First-principles data

[HSE06] BaIr (space group R-3m), at 2 GPa: volume = 33.4 Å³/atom
[vdW-DF2] Ba2AuO2Br (space group R-3m, #166): energy of formation = -2.38 eV/atom
[HSE06+D3(BJ)] NbMo3S4Se2Te2 (space group P3m1, #156): theoretical band gap = 0.00 eV
[HSE06] MgIn2S4 (space group I-42m, #121): theoretical band gap = 2.77 eV
[HSE06] LaSF (space group Pnma): theoretical band gap = 4.05 eV; vs experiment: LaSF (P4/nmm): band gap 2.71 eV (powder, diffuse reflectance)
[r2SCAN] LiScC (space group F-43m, #216), -1% [111] uniaxial strain: energy relative to the unstrained cell = 0.551 meV/atom, uniaxial stress, positive in tension = -1.296 GPa
[HSE06] HfNb3Sn2 (space group Amm2): volume = 19.5 Å³/atom
[HSE06] ZnS (space group R3m, #160), (0001)-plane biaxial strain: +1.5%: theoretical smallest direct gap = 3.173 eV, energy relative to the unstrained cell = 4.223 meV/atom, mean in-plane stress, positive in tension = 2.215 GPa; vs experiment: unstrained ZnS (β, zincblende, F-43m): band gap 3.84 eV
[r2SCAN] β-cristobalite-type GeO2 (space group I-42d, #122), (001)-plane biaxial strain: +1%: lattice constant a = 5.109 Å, lattice constant c = 7.468 Å, density = 3.566 g/cm³, mean distance to the nearest neighbour = 1.749 Å, shortest distance from O to its first shell of neighbours = 1.749 Å, longest distance from O to its first shell of neighbours = 1.749 Å; vs experiment: unstrained GeO2 (phase not stated): density 4.25 g/cm³
[PBEsol] wurtzite AlP, under an applied pressure of 6 GPa: lowest optical phonon at the zone centre (negative if imaginary) = 85.44 cm⁻¹, mean lattice thermal conductivity at 300 K = 65.82 W/(m K), lattice thermal conductivity across the c axis at 300 K = 65.47 W/(m K), lattice thermal conductivity along the c axis at 300 K = 66.52 W/(m K), mean lattice thermal conductivity at 300 K with a single isotope of each element = 65.82 W/(m K); vs experiment: AlP (F-43m) at ambient pressure: thermal conductivity 0.9 W/(cm K) (300 K); AlP (cubic, F-43m) at ambient pressure: thermal conductivity 92 W/(m K); AlP (sphalerite, F-43m) at ambient pressure: thermal conductivity 92 W/(m K) (300 K)
[PBEsol] SrS2 (space group I4/mcm, #140), under an applied pressure of 4.5 GPa: lowest optical phonon at the zone centre (negative if imaginary) = 33.43 cm⁻¹, mean lattice thermal conductivity at 300 K = 6.255 W/(m K), lattice thermal conductivity across the c axis at 300 K = 6.151 W/(m K), lattice thermal conductivity along the c axis at 300 K = 6.463 W/(m K), mean lattice thermal conductivity at 300 K with a single isotope of each element = 6.295 W/(m K)
[PET-OMat-S (machine-learned potential)] Ba4Tl3InP4 (space group Cm, #8): lowest optical phonon at the zone centre (negative if imaginary) = 39.22 cm⁻¹
[SevenNet-0 (machine-learned potential)] Ti4WCo5 (space group P4/mmm, #123) (remark: without LO-TO splitting): top optical phonon = 207 cm-1
[SevenNet-l3i5 (machine-learned potential)] Sr5LaMg2Ag4 (space group I4/mmm, #139): shear modulus (Hill average) = 13.26 GPa, Young's modulus (Hill average) = 34.38 GPa, elastic constant C11 = 47.50 GPa, elastic constant C12 = 18.54 GPa, elastic constant C13 = 21.29 GPa, elastic constant C33 = 37.10 GPa
[PET-OMat-S (machine-learned potential)] BaPtSn3 (space group I4mm, #107): energy of formation = -0.68 eV/atom
[r2SCAN] TiVTa6 (space group P4/mmm): volume = 17.4 Å³/atom